Task: estimate the r2SCAN+rVV10 result for gallium(III) nitride (space group P-6m2).
Answer: minimum optical phonon frequency ω_min at the Γ point (imaginary modes negative) -113.3 1/cm

Q: What does PBEsol give for potassium hexafluoroarsenate (space group R-3)?
A: The minimum optical phonon frequency ω_min at the Γ point (imaginary modes negative) is 48.23 1/cm, the mean electronic dielectric constant ε_∞ is 2.022, the direction-averaged n(0) is 1.422 and the birefringence Δn (n_e − n_o) is 0.014.

Q: What does PBE give for InF3 (space group Pm-3m) (on the lattice of ScF3) (remark: doubtful)?
A: The minimum optical phonon frequency ω_min at the Γ point (imaginary modes negative) is 13.64 1/cm.

Q: What does rigid-ion Morse (force field) give for ordered Mg0.5Zn0.5O (space group P4/mmm) (under biaxial strain of +3% in the (001) plane)?
A: The minimum optical phonon frequency ω_min at the Γ point (imaginary modes negative) is 159.3 1/cm.

Task: estimate the SevenNet-l3i5 (machine-learned potential) result for ordered Sn0.5Ge0.5O2 (space group Cmmm).
Answer: minimum optical phonon frequency ω_min at the Γ point (imaginary modes negative) 122.2 1/cm

Task: estimate the PET-OMat-S (machine-learned potential) result for Hf3Si3N8 (space group R3).
Answer: minimum optical phonon frequency ω_min at the Γ point (imaginary modes negative) 86.99 1/cm

Task: estimate the SevenNet-l3i5 (machine-learned potential) result for Bi2RuScO6 (space group P4/mmm).
Answer: minimum optical phonon frequency ω_min at the Γ point (imaginary modes negative) -265.5 1/cm

Q: What does LDA give for a sheet of indium monotelluride (in-plane ε_xx = ε_yy = +2%)?
A: The minimum optical phonon frequency ω_min at the Γ point (imaginary modes negative) is 31.50 1/cm.

Q: What does MACE-MPA-0 (machine-learned potential) give for TiTaN2 (space group R-3m)?
A: The minimum optical phonon frequency ω_min at the Γ point (imaginary modes negative) is 84.07 1/cm.

Q: What does PET-MAD-S 1.6 (machine-learned potential) give for Ge5C3 (space group P-43m) (in the unit cell of Si5C3)?
A: The minimum optical phonon frequency ω_min at the Γ point (imaginary modes negative) is 161.0 1/cm.

Task: estimate the PBEsol result for hcp Cd (space group P63/mmc) (+2.25% uniaxial strain along [11-20]).
Answer: minimum optical phonon frequency ω_min at the Γ point (imaginary modes negative) 39.24 1/cm

Q: What does PET-OMat-S (machine-learned potential) give for AgCo (space group P-6m2)?
A: The minimum optical phonon frequency ω_min at the Γ point (imaginary modes negative) is 84.42 1/cm.

Task: estimate the PET-MAD-S 1.6 (machine-learned potential) result for Sc2Ru3Cu3C2 (space group P4mm).
Answer: minimum optical phonon frequency ω_min at the Γ point (imaginary modes negative) -40.44 1/cm

Q: What does PET-OMAD-S (machine-learned potential) give for titanium(II) sulfide (space group P63/mmc) (under biaxial strain of +1.5% in the (0001) plane)?
A: The minimum optical phonon frequency ω_min at the Γ point (imaginary modes negative) is 233.9 1/cm.

Task: estimate the PBE result for KSn2AsBr2 (space group P-6m2).
Answer: minimum optical phonon frequency ω_min at the Γ point (imaginary modes negative) 42.99 1/cm

Task: estimate the LDA result for In2GaAl3N6 (space group P3m1).
Answer: minimum optical phonon frequency ω_min at the Γ point (imaginary modes negative) 80.22 1/cm, mean electronic dielectric constant ε_∞ 6.870, direction-averaged n(0) 2.621 and birefringence Δn (n_e − n_o) 0.076

Q: What does SevenNet-l3i5 (machine-learned potential) give for BiBa2NbO6 (space group P4/mmm)?
A: The minimum optical phonon frequency ω_min at the Γ point (imaginary modes negative) is -196.7 1/cm.

Task: estimate the SevenNet-0 (machine-learned potential) result for α-gallium (under biaxial strain of -1.2% in the (001) plane) (remark: doubtful: it relaxed to a cell whose proportions differ from the given one's by over 8%).
Answer: minimum optical phonon frequency ω_min at the Γ point (imaginary modes negative) 57.78 1/cm

Q: What does PET-OMat-S (machine-learned potential) give for MoSi2-type Au2Al (space group I4/mmm) (-2% axial strain in the [001] direction)?
A: The minimum optical phonon frequency ω_min at the Γ point (imaginary modes negative) is 81.28 1/cm.

Task: estimate the PET-OMat-S (machine-learned potential) result for wurtzite zinc sulphide.
Answer: minimum optical phonon frequency ω_min at the Γ point (imaginary modes negative) 75.12 1/cm

Task: estimate the rigid-ion Morse (force field) result for ordered Si0.5Ge0.5O2 (space group I41md).
Answer: minimum optical phonon frequency ω_min at the Γ point (imaginary modes negative) 186.3 1/cm

Q: What does PBE+D3 give for CuPt-ordered GaP0.5As0.5 (space group R3m)?
A: The minimum optical phonon frequency ω_min at the Γ point (imaginary modes negative) is 76.27 1/cm.

Q: What does PBEsol give for ordered GaP0.75Sb0.25 (space group Amm2)?
A: The minimum optical phonon frequency ω_min at the Γ point (imaginary modes negative) is 46.35 1/cm.

Measurements on KTa0.5Nb0.5O3 (alloy) find a refractive index of 2.275 (film, at 488 nm).
Q: What does PBEsol give for K2TaNbO6 (space group P4/mmm) (+3.6% shear strain between [100] and [001])?
A: The minimum optical phonon frequency ω_min at the Γ point (imaginary modes negative) is -173.9 1/cm, the mean electronic dielectric constant ε_∞ is 6.034 and the direction-averaged n(0) is 2.456.

Task: estimate the MACE-MPA-0 (machine-learned potential) result for HfTa2 (space group Fd-3m).
Answer: minimum optical phonon frequency ω_min at the Γ point (imaginary modes negative) 61.76 1/cm

Measurements on LiGaO2 (Pna21) find an electronic permittivity of 3.03 (along a, by spectroscopic ellipsometry) and a refractive index of 1.7791 (single crystal, at 500 nm, greatest principal value).
Task: estimate the PBE result for lithium gallium oxide (space group P63/mmc).
Answer: minimum optical phonon frequency ω_min at the Γ point (imaginary modes negative) -200.9 1/cm, mean electronic dielectric constant ε_∞ 3.572, direction-averaged n(0) 1.890 and birefringence Δn (n_e − n_o) -0.241

Task: estimate the PET-OMat-S (machine-learned potential) result for HfTaFe4 (space group P63mc).
Answer: minimum optical phonon frequency ω_min at the Γ point (imaginary modes negative) 64.50 1/cm

Task: estimate the PBE result for cubic cadmium sulphide (space group F-43m) (under biaxial strain of +0.75% in the (111) plane).
Answer: minimum optical phonon frequency ω_min at the Γ point (imaginary modes negative) 212.0 1/cm

Q: What does PET-MAD-S 1.6 (machine-learned potential) give for MoSiC2 (space group P3m1)?
A: The minimum optical phonon frequency ω_min at the Γ point (imaginary modes negative) is 76.93 1/cm.

Task: estimate the MEAM (force field) result for Mn2Fe3Co7 (space group Fmmm).
Answer: minimum optical phonon frequency ω_min at the Γ point (imaginary modes negative) 89.21 1/cm

Q: What does MACE-MPA-0 (machine-learned potential) give for Fe3Co5 (space group Pmm2)?
A: The minimum optical phonon frequency ω_min at the Γ point (imaginary modes negative) is 74.45 1/cm.

Q: What does PBE give for wurtzite aluminum antimonide?
A: The minimum optical phonon frequency ω_min at the Γ point (imaginary modes negative) is 47.51 1/cm.